First-principles data

rhombohedral As4In5N [R3m], +2.25% shear, axes [0001] and [1-100]; DFT (r2SCAN); D(E) averaged from about 0.2 eV below to about 0.2 eV above EF 0.070 states/eV per atom; ΔE vs. the undeformed cell 0.982 meV per atom; stress in shear 0.541 GPa
V3GeN [Cmcm]; DFT (r2SCAN); D(E) averaged from about 0.2 eV below to about 0.2 eV above EF 0.700 states/eV per atom
tetragonal CoGe2Ni3Si2 [P4mm], +0.8% strain applied along the [001] axis; SCAN; D(E) averaged from about 0.2 eV below to about 0.2 eV above EF 0.192 states/eV per atom
trigonal N3TiZr2 [P-3m1], (0001) biaxial strain, ε∥ = -1.5%, ε⊥ = 0; DFT (PBE); D(E) averaged from about 0.2 eV below to about 0.2 eV above EF 0.331 states/eV per atom
orthorhombic C2Ge2Si3Zr [Cmm2], under 5 GPa pressure; DFT-LDA; D(E) averaged from about 0.2 eV below to about 0.2 eV above EF 0.251 states/eV per atom
orthorhombic ordered Ta0.25Nb0.75As0.5P0.5 [Pmm2], -3.6% (001) biaxial strain; DFT (PBEsol) (remark: doubtful); D(E) averaged from about 0.2 eV below to about 0.2 eV above EF 0.165 states/eV per atom
orthorhombic Au3K2 [Immm], +1.2% (001) biaxial strain; r2SCAN+D3(BJ); D(E) averaged from about 0.2 eV below to about 0.2 eV above EF 0.197 states/eV per atom
MgCuO2 [P4mm]; rev-vdW-DF2; D(E) averaged from about 0.2 eV below to about 0.2 eV above EF 0.179 states/eV per atom; Fermi velocity averaged over the Fermi surface 6.412 10⁵ m/s
rhombohedral ordered CdSe0.5Te0.5 [R-3m]; DFT (PBE); D(E) averaged from about 0.2 eV below to about 0.2 eV above EF 0.311 states/eV per atom; Fermi velocity averaged over the Fermi surface 4.528 10⁵ m/s
ZrWGe2Si2 [Amm2]; DFT (r2SCAN); D(E) averaged from about 0.2 eV below to about 0.2 eV above EF 0.330 states/eV per atom
RbFeCl3 [P63/mmc], +2% biaxial strain in the (0001) plane; DFT (PBEsol); D(E) averaged from about 0.2 eV below to about 0.2 eV above EF 0.942 states/eV per atom; degree of spin polarisation around EF -100 %; maximum site-projected spin moment 3.464 μ_B; ΔE vs. the undeformed cell 1.686 meV per atom; mean in-plane normal stress in the tension-positive convention 0.712 GPa [experimental value: unstrained RbFeCl3 (P63/mmc): ordered moment = 2 μB (for Fe, 1.6 K, neutron powder diffraction)]
tetragonal Ag2InO5Ta [P4mm], under 15 GPa pressure; SCAN; D(E) averaged from about 0.2 eV below to about 0.2 eV above EF 0.028 states/eV per atom
β′-AgZn [Pm-3m], +1% uniaxial strain along [111]; DFT (PBEsol); D(E) averaged from about 0.2 eV below to about 0.2 eV above EF 0.243 states/eV per atom; Fermi velocity averaged over the Fermi surface 14.59 10⁵ m/s; ΔE vs. the undeformed cell 0.834 meV per atom; σ (uniaxial, tension positive) 1.734 GPa
trigonal ordered Ge0.5Si2Sn0.5C2 [P3m1], -1% (10-10) biaxial strain; DFT-LDA; D(E) averaged from about 0.2 eV below to about 0.2 eV above EF 0.091 states/eV per atom
monoclinic S4Ta3 [C2/m], +2% strain applied along the [100] axis; DFT (r2SCAN); D(E) averaged from about 0.2 eV below to about 0.2 eV above EF 0.385 states/eV per atom
CoPt2Ni [Cm]; r2SCAN+rVV10; D(E) averaged from about 0.2 eV below to about 0.2 eV above EF 0.906 states/eV per atom; Fermi velocity averaged over the Fermi surface 3.353 10⁵ m/s; degree of spin polarisation around EF -67.24 %; maximum site-projected spin moment 2.085 μ_B